First-principles data

## MnFe2Ni9 (P-3m1), +1.5% uniaxial strain along [1-100]
revPBE results
average DOS within approximately ±0.4 eV of the Fermi level: 0.780 states/eV per atom
spin polarization near EF: -37.71 %
largest atomic spin magnetic moment: 3.199 μB

## CeCdCuO₄ (I4mm, tetragonal)
PBEsol results
average DOS within approximately ±0.2 eV of the Fermi level: 0.161 states/eV per atom

## SrPtSb (P6̄m2, hexagonal), +1.5% biaxial strain in (0001), no Poisson relaxation
PBE+SOC results
average DOS within approximately ±0.2 eV of the Fermi level: 0.504 states/eV per atom
mean magnitude of the group velocity on the Fermi surface: 5.792 10⁵ m/s

## MgCuP (Pnma, orthorhombic), [001], [010] shear strain component = +5.4%
PBE results
remark: doubtful: the gap is so narrow that the bands may be crossed or inverted
theoretical direct gap Eg,dir: 0.513 eV

## alpha-cristobalite SiO2 (P41212)
PBE results
lowest q = 0 optical phonon frequency ν_opt (minus sign if imaginary): 38.76 cm-1
ε∞ (isotropic average): 2.220
measured: electronic permittivity = 2.211 (in the basal plane)

## In₄AlAs₂Sb₃ (R3m, rhombohedral)
PBE results
formation enthalpy: -0.16 eV per atom

## MoCuCo₂ (P4/mmm, tetragonal), constrained to the TaCuCo₂ lattice
PBE results
net magnetic moment μ: 0.00 μB per atom

## In₃P₂As (Cm, monoclinic), Cm atomic arrangement with 50% mixed pairs
PET-OMAD-S (machine-learned potential) results
formation enthalpy: -0.20 eV per atom